Calculated properties

We ran GFN1-xTB (tight binding) on ordered Ga$_{0.4}$Al$_{0.6}$As (space group No. 8) (remark: without LO-TO splitting) and found that its maximum zone-center phonon frequency (no LO-TO splitting) is 343 cm⁻¹.
We ran HSE06 on TiIrRhIn (space group I-4m2) (remark: without LO-TO splitting) and found that its maximum zone-center phonon frequency (no LO-TO splitting) is 247 cm⁻¹.
We ran r2SCAN on Hf$_{2}$V$_{3}$Mn (space group No. 166) (remark: without LO-TO splitting) and found that its maximum zone-center phonon frequency (no LO-TO splitting) is 318 cm⁻¹.
When CsLiTeCl$_{6}$ (space group No. 149) (at 4 GPa) is calculated with r2SCAN (remark: without LO-TO splitting), the maximum zone-center phonon frequency (no LO-TO splitting) is 338 cm⁻¹.
When Mg2In3GaO8 (space group R-3m) (-3.6% biaxial strain in the (11-20) plane) is calculated with PBEsol (remark: without LO-TO splitting), the maximum zone-center phonon frequency (no LO-TO splitting) is 648 cm⁻¹.
We ran r2SCAN on Sc3Hf2AlRh6 (space group Immm) (remark: without LO-TO splitting) and found that its maximum zone-center phonon frequency (no LO-TO splitting) is 287 cm⁻¹.
When Cs2AgAlCl6 (space group Fm-3m) is calculated with PBEsol (remark: without LO-TO splitting), the maximum zone-center phonon frequency (no LO-TO splitting) is 315 cm⁻¹.
We ran PET-OMAD-S (machine-learned potential) on ordered Sc$_{0.5}$Al$_{0.5}$N (space group No. 47) (remark: without LO-TO splitting) and found that its maximum zone-center phonon frequency (no LO-TO splitting) is 742 cm⁻¹.
When Fe$_{6}$Al$_{3}$VSi$_{2}$ (space group No. 65) (+0.8% uniaxial strain along [001]) is calculated with PET-OMat-S (machine-learned potential) (remark: without LO-TO splitting), the maximum zone-center phonon frequency (no LO-TO splitting) is 381 cm⁻¹.
When GeBi2Te4 (space group R-3m) (on the lattice of SnBi2Te4) is calculated with LDA (remark: without LO-TO splitting), the maximum zone-center phonon frequency (no LO-TO splitting) is 145 cm⁻¹. Experiment gives unstrained GeBi2Te4 (R-3m) a highest zone-centre phonon of 152 cm⁻¹ (single crystal, 300 K, Raman scattering).
We ran HSE06 on CdZnSeTe (space group No. 24) (at 8 GPa) (remark: without LO-TO splitting) and found that its maximum zone-center phonon frequency (no LO-TO splitting) is 248 cm⁻¹.
We ran AM05 on ScRh$_{3}$ (space group No. 194) (remark: without LO-TO splitting) and found that its maximum zone-center phonon frequency (no LO-TO splitting) is 252 cm⁻¹.
We ran PBEsol on zinc cyanamide (space group No. 122) (at 4 GPa) (remark: without LO-TO splitting) and found that its maximum zone-center phonon frequency (no LO-TO splitting) is 2122 cm⁻¹.
When SrPd$_{2}$Al$_{3}$ (space group No. 191) is calculated with HSE06 (remark: without LO-TO splitting), the maximum zone-center phonon frequency (no LO-TO splitting) is 363 cm⁻¹.
When kesterite-type CZTS (+1% uniaxial strain along [001]) is calculated with r2SCAN (remark: without LO-TO splitting), the maximum zone-center phonon frequency (no LO-TO splitting) is 344 cm⁻¹. Experiment gives unstrained Cu2ZnSnS4 (I-4) a highest zone-centre phonon of 352 cm⁻¹ (single crystal, polarised Raman scattering).
We ran PBEsol on Y$_{3}$PdGa$_{2}$ (space group No. 123) (remark: without LO-TO splitting) and found that its maximum zone-center phonon frequency (no LO-TO splitting) is 182 cm⁻¹.
We ran MACE-MPA-0 (machine-learned potential) on Nb2Mo (space group Cmcm) (remark: without LO-TO splitting) and found that its maximum zone-center phonon frequency (no LO-TO splitting) is 241 cm⁻¹.
We ran PBEsol on LaCeIr2Ga6 (space group Amm2) (-1% biaxial strain in the (001) plane) (remark: without LO-TO splitting) and found that its maximum zone-center phonon frequency (no LO-TO splitting) is 257 cm⁻¹.
When Ti$_{4}$CoAg (space group No. 123) is calculated with HSE06 (remark: doubtful: the run may have ended in a false, metastable or unconverged electronic or spin state; without LO-TO splitting), the maximum zone-center phonon frequency (no LO-TO splitting) is 310 cm⁻¹.
We ran r2SCAN on low-pressure magnesium boron nitride (+3% uniaxial strain along [1-100], other dimensions held) (remark: without LO-TO splitting) and found that its maximum zone-center phonon frequency (no LO-TO splitting) is 1830 cm⁻¹.
When Ta3TiV2N6 (space group P-6) is calculated with PET-OMAD-S (machine-learned potential) (remark: without LO-TO splitting), the maximum zone-center phonon frequency (no LO-TO splitting) is 713 cm⁻¹.
When SrIrGe2 (space group R-3m) is calculated with vdW-DF3-opt1 (remark: without LO-TO splitting), the maximum zone-center phonon frequency (no LO-TO splitting) is 199 cm⁻¹.
When HfAuZn$_{2}$ (space group No. 216) is calculated with HSE06 (remark: without LO-TO splitting), the maximum zone-center phonon frequency (no LO-TO splitting) is 164 cm⁻¹.
When CaAg$_{3}$Ga$_{2}$ (space group No. 65) is calculated with PBEsol (remark: without LO-TO splitting), the maximum zone-center phonon frequency (no LO-TO splitting) is 231 cm⁻¹.
When As$_{4}$S$_{3}$O (space group No. 1) (+3% biaxial strain in the (001) plane, other dimensions held) is calculated with rVV10 (remark: without LO-TO splitting), the maximum zone-center phonon frequency (no LO-TO splitting) is 445 cm⁻¹.
When wurtzite indium antimonide (-3% biaxial strain in the (0001) plane) is calculated with PET-OMAD-S (machine-learned potential) (remark: without LO-TO splitting), the maximum zone-center phonon frequency (no LO-TO splitting) is 183 cm⁻¹. In experiments on unstrained InSb (F-43m), the highest zone-centre phonon is 179.5 cm⁻¹ (300 K, THz-TDS and far-FTIR reflectivity).
We ran HSE06 on VNi$_{2}$Si$_{2}$ (space group No. 139) (on the lattice of TaNi2Si2) (remark: without LO-TO splitting) and found that its maximum zone-center phonon frequency (no LO-TO splitting) is 565 cm⁻¹.
When Hf2NbV5S12 (space group P1) (+2.4% biaxial strain in the (001) plane) is calculated with HSE06 (remark: without LO-TO splitting), the maximum zone-center phonon frequency (no LO-TO splitting) is 428 cm⁻¹.
We ran LDA on alpha-quartz silica (space group No. 154) (remark: without LO-TO splitting) and found that its maximum zone-center phonon frequency (no LO-TO splitting) is 1122 cm⁻¹. Experiment gives SiO2 (P3221) a highest zone-centre phonon of 1157 cm⁻¹ (1.5 K, infrared reflectivity fit).
When Ga3NAs2 (space group P3m1) (+2.4% biaxial strain in the (10-10) plane) is calculated with r2SCAN (remark: without LO-TO splitting), the maximum zone-center phonon frequency (no LO-TO splitting) is 559 cm⁻¹.
When HgCd$_{4}$STe$_{4}$ (space group No. 160) (-0.8% biaxial strain in the (0001) plane) is calculated with PBEsol (remark: without LO-TO splitting), the maximum zone-center phonon frequency (no LO-TO splitting) is 264 cm⁻¹.
When MgScSn2 (space group P4/mmm) is calculated with HISS (remark: without LO-TO splitting), the maximum zone-center phonon frequency (no LO-TO splitting) is 225 cm⁻¹.